First-principles data

r²SCAN+rVV10 predicts that trirutile CoTa$_{2}$O$_{6}$ (remark: in its own antiferromagnetic order) has a net magnetic moment of 0.0 μB/atom.
r²SCAN+D3 predicts that VAu2 (Cmcm) (remark: in its own antiferromagnetic order) has a net magnetic moment of 0.0 μB/atom.
optB86b-vdW predicts that orthorhombic intermetallic YGa (#63) has a net magnetic moment of 0.0 μB/atom.
HSE06+D3 predicts that hexagonal Fe$_{2}$BP$_{3}$O$_{12}$ (#176) (remark: in its own antiferromagnetic order) has a net magnetic moment of 0.0 μB/atom.
r²SCAN+rVV10 gives distorted rutile MoO$_{2}$ a net magnetic moment of 0.0 μB/atom.
PBE+D3 gives rocksalt VO (remark: in its own antiferromagnetic order) a net magnetic moment of 0.0 μB/atom.
MS2 gives cubic perovskite TlMnCl3 (Pm-3m) (remark: in its own antiferromagnetic order) a net magnetic moment of 0.0 μB/atom.
PBE0 predicts that hexagonal intermetallic Ce$_{3}$Al (#194) has a net magnetic moment of 1.0 μB/atom.
r²SCAN+rVV10 predicts that GdMnO3 (Pnma) has a net magnetic moment of 0.6 μB/atom.
When CeSi (Pnma) is measured, the saturation moment per atom is 0.875 μB (orthorhombic FeB-type, single crystal). vdW-DF3-opt2 gives CeSi (Pnma) a net magnetic moment of 0.4 μB/atom.
revPBE+D3 predicts that orthorhombic Fe$_{2}$SiO$_{4}$ (#62) (remark: D3 may have made this false; in its own antiferromagnetic order) has a net magnetic moment of 0.0 μB/atom.
PBE+D3 gives orthorhombic barium ruthenium oxide Ba$_{4}$Ru$_{3}$O$_{10}$ (#64) (remark: in its own antiferromagnetic order) a net magnetic moment of 0.0 μB/atom.